DFT results

DFT (PBEsol) run on MgLu2GeO6 (R3, no. 146), (0001) plane strained biaxially by +1.2% (remark: without LO-TO splitting) finished: top optical phonon = 645 cm⁻¹
DFT (PBEsol) run on alpha-cristobalite GeO2, (110) plane strained biaxially by +3% finished: lowest optical phonon at the zone centre (negative if imaginary) = 65.91 cm⁻¹, mean electronic relative permittivity = 2.917, long-wavelength refractive index (mean over directions) = 1.708 [observed: unstrained GeO2 (P42/mnm): electronic permittivity = 4.4 (along c); unstrained GeO2 (amorphous): refractive index = 1.607 (at 589 nm)]